lead metastannate (space group No. 167) by r2SCAN meta-GGA => heat of formation -1.57 eV atom⁻¹
V₃IrGeSi₃ (space group No. 146) by r2SCAN meta-GGA => heat of formation -0.44 eV atom⁻¹
GaAlIn₂NAs₃ (space group No. 25) by optB88-vdW => heat of formation -0.20 eV atom⁻¹
scandium vanadate (space group No. 12) by DFT-LDA (remark: doubtful: it includes the strain energy of another functional's geometry) => heat of formation -3.17 eV atom⁻¹
ordered Cd₀.₅Hg₀.₂₅Zn₀.₂₅Te (space group No. 38) by DFT-LDA => heat of formation -0.31 eV atom⁻¹
Rh2NiIn4 (space group I4/mmm) by optB86b-vdW => heat of formation -0.24 eV atom⁻¹
ScBi₂SbSe₂Te₄ (space group No. 6) by HSE06+D3(BJ) => heat of formation -0.62 eV atom⁻¹
LaIr₂GeSi (space group No. 107) by PET-OMat-S (machine-learned potential) => heat of formation -0.92 eV atom⁻¹
Rb₂KZrOF₅ (space group No. 107) by r²SCAN+D3(BJ)-ATM => heat of formation -3.38 eV atom⁻¹
Ag₂FeSnS₄ (space group No. 42) by HSE06 hybrid DFT => heat of formation -0.47 eV atom⁻¹; vs lab value: Ag2FeSnS4 (I-42m): formation enthalpy = -345.3 kJ/mol (powder, 298 K, solid-state EMF at 450-514 K)
RbK4CuSb2 (space group R-3m) by PBEsol+D3 => heat of formation -0.39 eV atom⁻¹
HfGe2 (space group Cmcm) by MACE-MPA-0 (machine-learned potential) => heat of formation -0.50 eV atom⁻¹
MgCdZnTe3 (space group Imm2) by optPBE-vdW => heat of formation -0.60 eV atom⁻¹
Pd3ZnO6 (space group Cmmm) by r²SCAN+rVV10 => heat of formation -0.82 eV atom⁻¹
PbP₂O₆ (space group No. 12) by GGA-PBEsol => heat of formation -1.87 eV atom⁻¹
AgGa₂Zn₅ (space group No. 139) by HSE06 hybrid DFT => heat of formation 0.03 eV atom⁻¹
Zr₄TiGa (space group No. 123) by rMS-RPBEl (remark: doubtful: it includes the strain energy of another functional's geometry) => heat of formation -0.16 eV atom⁻¹
HfIn₆ (space group No. 225) by r2SCAN meta-GGA => heat of formation -0.09 eV atom⁻¹
Hf₃Ni₂IrCu₃Al₃ (space group No. 44) by HSE06 hybrid DFT => heat of formation -0.58 eV atom⁻¹
CsPdO6Br (space group P312) by HSE06 hybrid DFT => heat of formation -0.15 eV atom⁻¹
La₃CoAl₃Si₂ (space group No. 189) by MS1 => heat of formation -0.56 eV atom⁻¹
VRuIr2O8 (space group Immm) by TM (remark: doubtful: it includes the strain energy of another functional's geometry) => heat of formation -1.27 eV atom⁻¹
MoTlOCl₄ (space group No. 5) by r²SCAN+rVV10 => heat of formation -1.43 eV atom⁻¹
ZrZn₂Ga (space group No. 225) by MS-PBEl => heat of formation -0.08 eV atom⁻¹
Ti₂PtIrCu₂Al₂ (space group No. 115) by r2SCAN meta-GGA => heat of formation -0.75 eV atom⁻¹
AuGaSeS (space group No. 5) by GGA-PBEsol => heat of formation -0.35 eV atom⁻¹
BaHSBr (space group P63mc) by r2SCAN meta-GGA => heat of formation -1.68 eV atom⁻¹
CaPtH₄ (space group No. 71) by OFR2 => heat of formation -0.52 eV atom⁻¹
ordered MgSe₀.₅Te₀.₅ (space group No. 123) by PET-MAD-S 1.6 (machine-learned potential) => heat of formation -1.18 eV atom⁻¹
NbIr2Ga (space group I4/mmm) by MS1 => heat of formation -0.58 eV atom⁻¹
PdCo₃GeSi₃ (space group No. 146) by DFT-LDA (remark: doubtful: it includes the strain energy of another functional's geometry) => heat of formation -0.53 eV atom⁻¹
Ga₂Al₄P₃As₃ (space group No. 156) by r2SCAN meta-GGA => heat of formation -0.60 eV atom⁻¹